Computed values

We ran r2SCAN on GeTi$_{3}$O$_{8}$ (P312) (remark: doubtful) and found that its a is 5.783 Å. We ran PBEsol on MgZnO$_{2}$ (Cm) and found that its a is 16.88 Å, its length of lattice vector b is 3.268 Å, its c lattice constant is 5.147 Å, its ρ is 4.270 g/cm3, its average distance from each atom to its closest neighbor is 1.969 Å and its β angle of the conventional unit cell is 90.01 degrees. We ran PBE on ScInN2 (P4/mmm) (at 1.5 GPa) and found that its a is 3.246 Å, its c lattice constant is 4.645 Å, its ρ is 6.370 g/cm3, its average distance from each atom to its closest neighbor is 2.296 Å, its shortest center-to-vertex distance in the In coordination polyhedron is 2.296 Å and its maximum distance from In to its first-shell neighbors is 2.322 Å. We ran PBEsol on Co2PdNi (R-3m) (-3% biaxial strain in the (0001) plane) and found that its a is 2.477 Å, its c lattice constant is 50.36 Å, its ρ is 10.53 g/cm3, its average distance from each atom to its closest neighbor is 2.446 Å, its shortest center-to-vertex distance in the Pd coordination polyhedron is 2.477 Å and its maximum distance from Pd to its first-shell neighbors is 2.852 Å. When MnFeAl$_{2}$Sn$_{2}$ (P$\bar{4}$m2) (-1.2% equibiaxial strain in (001)) is calculated with PBEsol, the a is 4.029 Å, the c lattice constant is 6.029 Å, the ρ is 6.822 g/cm3, the average distance from each atom to its closest neighbor is 2.570 Å, the shortest center-to-vertex distance in the Sn coordination polyhedron is 2.687 Å and the maximum distance from Sn to its first-shell neighbors is 3.277 Å. We ran PBEsol on Zn$_{3}$Sb$_{2}$ (Pn$\bar{3}$m) and found that its a is 6.250 Å, its ρ is 5.981 g/cm3 and its average distance from each atom to its closest neighbor is 2.706 Å. In experiments on Zn3Sb2 (orthorhombic), the density is 6.33 g/cm³. We ran PBE on Cu$_{4}$SiCO$_{6}$ (C2) and found that its a is 5.941 Å, its length of lattice vector b is 11.37 Å, its c lattice constant is 5.816 Å, its ρ is 3.647 g/cm3, its average distance from each atom to its closest neighbor is 1.613 Å and its β angle of the conventional unit cell is 115.3 degrees. We ran PBEsol on TaNbC$_{2}$ (P$\bar{6}$) (-2.4% equibiaxial strain in (0001)) and found that its a is 5.117 Å, its c lattice constant is 6.109 Å, its ρ is 10.71 g/cm3, its average distance from each atom to its closest neighbor is 2.144 Å, its shortest center-to-vertex distance in the Nb coordination polyhedron is 2.139 Å and its maximum distance from Nb to its first-shell neighbors is 2.168 Å. We ran PBE on HgSiN$_{2}$ (I$\bar{4}$2d) (at 2.5 GPa) and found that its a is 4.862 Å, its c lattice constant is 8.353 Å, its ρ is 8.635 g/cm3, its average distance from each atom to its closest neighbor is 1.903 Å and its mean Hg-site bond distance (CN = 4) is 2.350 Å. When PtCoGeSi (Pm) (+3% equibiaxial strain in (100)) is calculated with PBEsol, the a is 5.208 Å, the length of lattice vector b is 3.533 Å, the c lattice constant is 6.190 Å, the ρ is 10.35 g/cm3, the average distance from each atom to its closest neighbor is 2.350 Å and the shortest center-to-vertex distance in the Si coordination polyhedron is 2.289 Å. When SrMgSe$_{2}$ (R$\bar{3}$m) (-0.75% equibiaxial strain in (0001)) is calculated with PBEsol, the a is 4.094 Å, the c lattice constant is 20.28 Å, the ρ is 4.567 g/cm3, the average distance from each atom to its closest neighbor is 2.847 Å, the shortest center-to-vertex distance in the Mg coordination polyhedron is 2.782 Å and the maximum distance from Mg to its first-shell neighbors is 2.782 Å. We ran PBEsol on Ni$_{2}$Cu$_{3}$ (C2/m) (-0.75% equibiaxial strain in (100)) and found that its a is 8.263 Å, its length of lattice vector b is 2.466 Å, its c lattice constant is 6.048 Å, its ρ is 9.471 g/cm3, its average distance from each atom to its closest neighbor is 2.443 Å and its shortest center-to-vertex distance in the Ni coordination polyhedron is 2.429 Å. When V$_{6}$Co$_{8}$Ni$_{8}$Ge$_{7}$ (Fm$\bar{3}$m) is calculated with PBE, the a is 11.24 Å. We ran PBEsol on cubic perovskite BaRuO3 (Pm-3m) and found that its a is 3.971 Å, its ρ is 7.594 g/cm3, its average distance from each atom to its closest neighbor is 2.150 Å, its shortest center-to-vertex distance in the Ru coordination polyhedron is 1.986 Å and its maximum distance from Ru to its first-shell neighbors is 1.986 Å. Measurements on it find a = 4.006 Å (powder X-ray diffraction). When Cd$_{2}$WMoO$_{8}$ (P2) ([001] axis strained uniaxially by -2.4%) is calculated with PBEsol, the a is 5.072 Å, the length of lattice vector b is 5.937 Å, the c lattice constant is 4.922 Å, the ρ is 7.088 g/cm3, the average distance from each atom to its closest neighbor is 1.893 Å and the shortest center-to-vertex distance in the Mo coordination polyhedron is 1.773 Å. When YInGeSiO7 (P1) (+2% biaxial strain in the (001) plane) is calculated with PBE, the a is 4.962 Å, the length of lattice vector b is 5.732 Å, the c lattice constant is 5.607 Å, the ρ is 4.606 g/cm3, the average distance from each atom to its closest neighbor is 1.797 Å and the shortest center-to-vertex distance in the Ge coordination polyhedron is 1.762 Å. We ran PBE+D3(BJ) on InBi (P4/nmm) and found that its a is 4.919 Å, its c lattice constant is 4.866 Å, its ρ is 9.134 g/cm3 and its average distance from each atom to its closest neighbor is 3.153 Å. Experiment gives it a = 5.01 Å (tetragonal P4/nmm, powder XRD refinement). We ran PBEsol on Na$_{2}$Li$_{2}$OTe (R3m) and found that its a is 4.470 Å, its c lattice constant is 19.73 Å, its ρ is 2.970 g/cm3 and its average distance from each atom to its closest neighbor is 2.343 Å. We ran PBE on Al$_{3}$PAs$_{2}$ (P3m1) (+1% equibiaxial strain in (11$\bar{2}$0)) and found that its a is 4.024 Å, its c lattice constant is 19.79 Å, its ρ is 3.159 g/cm3, its average distance from each atom to its closest neighbor is 2.440 Å, its shortest center-to-vertex distance in the P coordination polyhedron is 2.403 Å and its maximum distance from P to its first-shell neighbors is 2.445 Å. When Ni$_{3}$MnGeO$_{7}$ (P6$_{3}$) is calculated with PBE+U, the a is 7.789 Å and the c lattice constant is 4.892 Å. We ran LDA on CsCl-type HfRu and found that its a is 3.180 Å, its ρ is 14.43 g/cm3 and its average distance from each atom to its closest neighbor is 2.754 Å. As measured, it has a = 3.233 Å (diffraction). We ran PBEsol on Si$_{5}$CGe$_{4}$ (R3m) (+3% equibiaxial strain in (0001)) and found that its a is 3.878 Å, its c lattice constant is 45.86 Å, its ρ is 3.695 g/cm3, its average distance from each atom to its closest neighbor is 2.277 Å, its shortest center-to-vertex distance in the Ge coordination polyhedron is 2.381 Å and its maximum distance from Ge to its first-shell neighbors is 2.397 Å. We ran LDA on HgPbSTe (R3m) and found that its a is 4.223 Å, its c lattice constant is 25.25 Å, its ρ is 7.248 g/cm3 and its average distance from each atom to its closest neighbor is 2.733 Å. When KCu$_{2}$VSe$_{4}$ (Ama2) (-3% equibiaxial strain in (100)) is calculated with PBE, the a is 7.926 Å, the length of lattice vector b is 18.34 Å, the c lattice constant is 5.454 Å, the ρ is 4.466 g/cm3, the average distance from each atom to its closest neighbor is 2.468 Å and the shortest center-to-vertex distance in the Se coordination polyhedron is 2.293 Å. Measurements on KCu2VSe4 (Ama2) find a = 7.58, b = 18.484, c = 5.565 Å (293 K, diffraction, on the paper's own axes). When Ba$_{3}$SrNb$_{2}$O$_{9}$ (P6$_{3}$/mmc) (at 4 GPa) is calculated with PBE, the a is 5.992 Å, the c lattice constant is 15.70 Å, the ρ is 5.642 g/cm3, the average distance from each atom to its closest neighbor is 2.156 Å, the shortest center-to-vertex distance in the Ba coordination polyhedron is 2.748 Å and the maximum distance from Ba to its first-shell neighbors is 3.016 Å. When Ba3SrNb2O9 (P63/mmc) at ambient pressure is measured, a = 6.064, c = 15.38 Å (diffraction). When Al$_{2}$B$_{3}$N$_{5}$ (C2) (+1.5% equibiaxial strain in (001)) is calculated with PBEsol, the a is 8.720 Å, the length of lattice vector b is 4.016 Å, the c lattice constant is 6.117 Å, the ρ is 3.376 g/cm3, the average distance from each atom to its closest neighbor is 1.649 Å and the shortest center-to-vertex distance in the Al coordination polyhedron is 1.849 Å. When Mn$_{2}$P (P$\bar{6}$2m) (FM spin arrangement) is calculated with PBE, the a is 6.077 Å, the c lattice constant is 3.261 Å, the ρ is 6.729 g/cm3 and the average distance from each atom to its closest neighbor is 2.323 Å. Experiment gives Mn2P (Fe2P type, P-62m) a = 6.08, c = 3.45 Å and a density of 6.32 g/cm³. When BaFe$_{2}$P$_{2}$ (I4/mmm) is calculated with PBEsol, the a is 3.788 Å, the c lattice constant is 12.13 Å, the ρ is 5.931 g/cm3, the average distance from each atom to its closest neighbor is 2.412 Å, the shortest center-to-vertex distance in the Ba coordination polyhedron is 3.305 Å and the maximum distance from Ba to its first-shell neighbors is 4.131 Å. Experimentally, it has a = 3.844 Å (single crystal, single-crystal X-ray diffraction). We ran PBEsol on Cu and found that its a is 3.576 Å, its ρ is 9.229 g/cm3 and its average distance from each atom to its closest neighbor is 2.529 Å. In the lab, it shows a = 3.615 Å (ccp) and a density of 8960 kg/m³ (at STP). When MgSiN$_{2}$ (P3m1) is calculated with PBE, the a is 3.109 Å, the c lattice constant is 5.305 Å, the ρ is 3.008 g/cm3, the average distance from each atom to its closest neighbor is 1.793 Å, the shortest center-to-vertex distance in the Si coordination polyhedron is 1.646 Å and the maximum distance from Si to its first-shell neighbors is 1.646 Å. Experimentally, MgSiN2 (Pna21) has a density of 3.12 g/cm³ (X-ray density, X-ray powder diffraction). When In5Ga3Te8 (C2) is calculated with PBEsol, the a is 11.57 Å, the length of lattice vector b is 6.961 Å, the c lattice constant is 11.66 Å, the ρ is 6.380 g/cm3, the average distance from each atom to its closest neighbor is 2.808 Å and the β angle of the conventional unit cell is 90.28 degrees. We ran PBEsol on MgPbZr$_{2}$S$_{6}$ (Pmm2) and found that its a is 4.325 Å, its length of lattice vector b is 9.963 Å, its c lattice constant is 6.291 Å, its ρ is 3.714 g/cm3, its average distance from each atom to its closest neighbor is 2.437 Å and its shortest center-to-vertex distance in the Zr coordination polyhedron is 2.318 Å.